Simulation summary

r2SCAN meta-GGA run on MnNiSi (Pnma) finished: maximum local moment m_max = 3.15 μ_B, magnetisation μ_0M = 0.99 T, modulus of the electron spin polarization P(E_F) = 10 %; vs experiment: saturation moment per atom = 0.8733 μB (saturation magnetization)
r2SCAN+U run on Sr₄NiO₅ (R3̄m, #166) finished: maximum local moment m_max = 1.70 μ_B, magnetisation μ_0M = 0.15 T, energy by which FM order is favored over the best competing order = 0.0 meV per magnetic atom